α-AgCuPO4: theory against experiment

Volume. Calculations give 11.4 Å³/atom with r2SCAN+rVV10 and 11.7 Å³/atom with DFT (r2SCAN). Experiment gives 11.65 Å³/atom (293 K, diffraction).